DFT results

triclinic Fe3Mn3HfSi4Ge2 (P1, No. 1) by PET-OMat-S (machine-learned potential) (remark: not the ground state) → shear modulus (Hill average) 99.70 GPa, Young's modulus (Hill average) 246.3 GPa, highest zone-centre vibration of the computed cell 436.5 cm⁻¹, energy of mixing from HfMn3Fe3Ge6 and HfMn3Fe3Si6 in the P2 structure -0.889 meV/atom, Poisson's ratio (Hill average) 0.235, longitudinal speed of sound in a polycrystal 6.163 km/s
trigonal Ge3Si3N8 (P31c, No. 159) by PET-OMat-S (machine-learned potential) → shear modulus (Hill average) 111.0 GPa, Young's modulus (Hill average) 278.8 GPa, elastic constant C11 334.9 GPa, elastic constant C12 122.6 GPa, elastic constant C13 105.5 GPa, elastic constant C33 377.6 GPa
Sr6SiGeO2 (Imm2) by MACE-MPA-0+D3(BJ) (machine-learned potential) → shear modulus (Hill average) 28.41 GPa, Young's modulus (Hill average) 72.94 GPa
alpha-Fe by PET-OMat-S (machine-learned potential) → shear modulus (Hill average) 81.40 GPa, Young's modulus (Hill average) 199.9 GPa, elastic constant C11 203.6 GPa, elastic constant C12 81.94 GPa, elastic constant C44 98.91 GPa, Poisson's ratio (Hill average) 0.228; vs measured: shear modulus = 81.6 GPa (293 K, soft), Young's modulus = 211.4 GPa (293 K, soft), C11 = 233 GPa (α, single crystal), C12 = 141 GPa (α, bcc, single crystal, 298 K), C44 = 116 GPa (α, 298 K), Poisson's ratio = 0.29 (polycrystal, 295 K)
SnSiGe2 (P-4m2) by PET-MAD-S 1.6 (machine-learned potential) → shear modulus (Hill average) 33.65 GPa, Young's modulus (Hill average) 85.47 GPa, energy of mixing from SnGe and SiGe in the F-43m structure 47.55 meV/atom
cubic Cr4CdMgSe8 (F-43m, No. 216) by MACE-MPA-0 (machine-learned potential) → shear modulus (Hill average) 21.36 GPa, Young's modulus (Hill average) 57.73 GPa, highest zone-centre vibration of the computed cell 279.4 cm⁻¹, energy of mixing from CdCr2Se4 and MgCr2Se4 in the Fd-3m structure -0.746 meV/atom, Poisson's ratio (Hill average) 0.351, longitudinal speed of sound in a polycrystal 4.274 km/s
monoclinic Cd3Zn2S3Se2 (Cm, No. 8) by Stillinger-Weber (force field) → shear modulus (Hill average) 35.62 GPa, Young's modulus (Hill average) 90.39 GPa, highest zone-centre vibration of the computed cell 429.5 cm⁻¹, energy of mixing from Cd5S3Se2 and Zn5S3Se2 in the Cm structure 13.81 meV/atom
ScGaO3 (C2/m) by SevenNet-0 (machine-learned potential) → shear modulus (Hill average) 59.44 GPa, Young's modulus (Hill average) 155.9 GPa, highest zone-centre vibration of the computed cell 689.3 cm⁻¹, Poisson's ratio (Hill average) 0.312, longitudinal speed of sound in a polycrystal 6.993 km/s, transverse speed of sound in a polycrystal 3.658 km/s